Simulation summary

Crystal	Space group	Functional	Result	experiment
Li2AgGe	R-3m	DFT (r2SCAN)	cell volume per atom 15.2 Å³ per atom	volume 15.20 Å³/atom (150 K, diffraction)
SnO2	P3221, no. 154	DFT (PBE)	average electron effective mass 0.32 m_e	SnO2 (P42/mnm): electron mass 0.3 m_e (density-of-states)